HSE06 gives Na2CuCl3 in I4/mmm an electron band mass of 0.38 mₑ.
PBEsol predicts that AuAg4CuSn4 in Pm (+1% biaxial strain in the (100) plane) has a unit-cell parameter a of 5.829 angstrom, a b of 4.669 angstrom, a lattice constant c of 7.674 angstrom, a crystallographic density Dx of 9.332 g/cc, a nearest-neighbor distance averaged over all atoms of 2.765 angstrom and a distance from silver to the closest atom in its first coordination shell of 2.678 angstrom.
SOGGA predicts that Sr2CaPBi in P4/mmm has a softest optical mode frequency at q = 0 (negative if unstable) of -26.42 cm⁻¹.
GLLB-SC gives Mg2SeS in P-4m2 (-2% uniaxial strain along [100]) an electron band mass of 0.29 mₑ.
HSE06 gives NaO2Br in C2/c a theoretical bandgap energy of 3.19 eV.
LDA gives NbMo3Se2Te6 in P3m1 an electronic DOS in a window of about ±0.4 eV centered on the Fermi energy of 0.356 states/eV per atom.
r2SCAN+rVV10 predicts that BaMgPF in P4/nmm has a unit-cell parameter a of 4.300 angstrom, a lattice constant c of 9.435 angstrom, a crystallographic density Dx of 4.027 g/cc and a nearest-neighbor distance averaged over all atoms of 2.609 angstrom. In experiments on it, a = 4.31, c = 9.503 Å (LaOAgS-type (1111) tetragonal, 293 K, powder XRD).
PET-OMAD-S (machine-learned potential) gives MgCd2Sn2Se5 in R3m (R3m order with 20% unlike pairs) a V/N of 23.5 Å³/atom.
PET-OMat-S (machine-learned potential) predicts that Zr4Ir2Co in R-3m (remark: without LO-TO splitting) has a highest-frequency Γ mode without LO–TO splitting of 207 cm⁻¹.
HSE06 predicts that Na2ZnBr4 in Cmmm (-1% biaxial strain in the (001) plane) has a theoretical minimum direct band gap of 4.530 eV, a strain energy per atom of 0.699 meV/atom and a mean in-plane stress σ∥ (positive = tensile) of -0.325 GPa.
HSE06 predicts that La2Pd3PtAgGa3 in Cm has a theoretical bandgap energy of 0.00 eV.
PBEsol predicts that BaCd2 in P6/mmm has a nearest-neighbor distance averaged over all atoms of 3.182 angstrom, a unit-cell parameter a of 5.161 angstrom, a lattice constant c of 3.993 angstrom and an avg. NN distance at the Cd site (3 neighbors) of 2.980 angstrom.
r²SCAN gives Ba2RuCoO6 in Fm-3m a theoretical bandgap energy of 0.00 eV.
PET-OMAD-S (machine-learned potential) predicts that PbCd2Te3 in C2/c (remark: without LO-TO splitting) has a highest-frequency Γ mode without LO–TO splitting of 120 cm⁻¹.
WC predicts that TiCoGe in P6_3mc has an electronic DOS in a window of about ±0.2 eV centered on the Fermi energy of 1.014 states/eV per atom.
PET-MAD-S 1.6 (machine-learned potential) gives Mg4P2ClI in R-3m a softest optical mode frequency at q = 0 (negative if unstable) of -75.12 cm⁻¹.